We ran HSE06 on In2Pt in I4/mcm, no. 140 and found that its atomic volume is 20.5 Å³ per atom. In experiments on In2Pt (Fm-3m), the volume is 21.37 Å³/atom (diffraction).
When C7H4BrNO in P2_1, no. 4 (at 1 GPa) is calculated with r2SCAN+D3(BJ)-ATM, the atomic volume is 10.8 Å³ per atom. As measured, C7H4BrNO (P21) at ambient pressure has a volume of 11.71 Å³/atom (100 K, diffraction).
When CNbTi in P-3m1, no. 164 (P-3m1 order with 12% unlike pairs) is calculated with SOGGA11, the atomic volume is 14.0 Å³ per atom.
When C16H10HgN4S4 in C2, no. 5 (-1.6% biaxial strain in the (001) plane) is calculated with HSE06+D3, the atomic volume is 12.6 Å³ per atom. In experiments on unstrained C16H10HgN4S4 (C2), the volume is 12.51 Å³/atom (105 K, diffraction).
We ran PBEsol on Ag2GeHgSeTe3 in P1, no. 1 and found that its atomic volume is 29.8 Å³ per atom.
We ran MACE-MPA-0+D3(BJ) (machine-learned potential) on ZnHgSSe in P3m1 and found that its atomic volume is 24.3 Å³ per atom.
When STaTe3Zr in P3m1, no. 156 (-1.5% biaxial strain in the (0001) plane) is calculated with rVV10, the atomic volume is 26.9 Å³ per atom.
When RbNa2Ag3P2 in R-3m is calculated with HSE06, the atomic volume is 24.2 Å³ per atom.
When ordered Ga0.25Al0.75As0.25Sb0.75 in P3m1, no. 156 (-1% biaxial strain in the (10-10) plane) is calculated with PBEsol, the atomic volume is 27.3 Å³ per atom.
We ran HSE06 on GaNi7 in I4/mmm, no. 139 (remark: doubtful) and found that its atomic volume is 11.1 Å³ per atom.
When C6H18Cl4P2Si in P21/c (at 1 GPa) is calculated with PET-OMAD-S+D3(BJ) (machine-learned potential), the atomic volume is 9.7 Å³ per atom. Measurements on C6H18Cl4P2Si (P21/c) at ambient pressure find a volume of 11.17 Å³/atom (120 K, diffraction).
We ran HSE06 on Co3Si5W in I-4m2, no. 119 and found that its atomic volume is 13.0 Å³ per atom.
We ran PBEsol on Rh2Co3 in I4/mmm and found that its atomic volume is 11.7 Å³ per atom.
We ran LDA on HgMg2SSe2 in Cmc2_1, no. 36 and found that its atomic volume is 25.0 Å³ per atom.
When Ba2CuPtSb2 in P-6m2, no. 187 (-1.5% biaxial strain in the (0001) plane) is calculated with PBEsol, the atomic volume is 28.1 Å³ per atom.
We ran PBEsol on LaO12Sb2Sn2Y in P31m, no. 157 (+1.5% biaxial strain in the (0001) plane) and found that its atomic volume is 14.0 Å³ per atom.
We ran r²SCAN on C5CrMo2Zr2 in R3m, no. 160 (+2% uniaxial strain along [0001]) and found that its atomic volume is 11.1 Å³ per atom.
We ran PBEsol on CuMnRbTe2 in I-4m2, no. 119 (+2.4% uniaxial strain along [001]) and found that its atomic volume is 27.9 Å³ per atom.
When Ir7Ni2Rh in P3m1, no. 156 (-1.5% uniaxial strain along [0001]) is calculated with r²SCAN, the atomic volume is 13.5 Å³ per atom.
When HfO10V2W in P4, no. 75 (at 10 GPa) is calculated with PET-MAD-S 1.6 (machine-learned potential), the atomic volume is 11.6 Å³ per atom.
We ran PET-OMat-S (machine-learned potential) on CrPt12Zn3 in P4/mmm, no. 123 (-0.5% biaxial strain in the (001) plane) and found that its atomic volume is 14.9 Å³ per atom.
When Ti2Ag5 in I4/mmm (-1.5% uniaxial strain along [100]) is calculated with r²SCAN, the atomic volume is 17.1 Å³ per atom.
When urea (CH4N2O) in P-421m (at 6 GPa) is calculated with HSE06+D3, the atomic volume is 7.4 Å³ per atom. In experiments on CH4N2O (P-421m) at ambient pressure, the volume is 9.44 Å³/atom (diffraction).
We ran rev-vdW-DF2 on Al2SSe2 in P-3m1, no. 164 and found that its atomic volume is 20.9 Å³ per atom.
We ran PBEsol on indium bismuthide (InBi) in P4/nmm, no. 129 (+1.6% biaxial strain in the (110) plane) (remark: doubtful: it relaxed to a cell whose proportions differ from the given one's by over 8%) and found that its atomic volume is 29.9 Å³ per atom. When unstrained InBi (P4/nmm) is measured, the volume is 29.88 Å³/atom (diffraction).
When BaCo2H6 in P6/mmm is calculated with r²SCAN, the atomic volume is 9.8 Å³ per atom.
We ran PET-MAD-S 1.6 (machine-learned potential) on AlO3Si in P-31m, no. 162 (+0.5% biaxial strain in the (0001) plane) and found that its atomic volume is 10.8 Å³ per atom.
When magnesium metasilicate ilmenite is calculated with PBEsol, the atomic volume is 8.8 Å³ per atom. Experimentally, MgSiO3 (R-3) has a volume of 8.75 Å³/atom (diffraction).
When pyrite-type zinc peroxide (-1.5% uniaxial strain along [111]) is calculated with PET-MAD-S 1.6+D3(BJ) (machine-learned potential), the atomic volume is 9.5 Å³ per atom.
When ZnGeO3 in Cmcm is calculated with r²SCAN, the atomic volume is 9.3 Å³ per atom.
We ran HSE06 on AsSe5Zr4 in C2/m, no. 12 (+1.2% biaxial strain in the (001) plane) and found that its atomic volume is 23.9 Å³ per atom.
We ran r²SCAN on AgAl4IrSc2 in Amm2, no. 38 and found that its atomic volume is 17.5 Å³ per atom.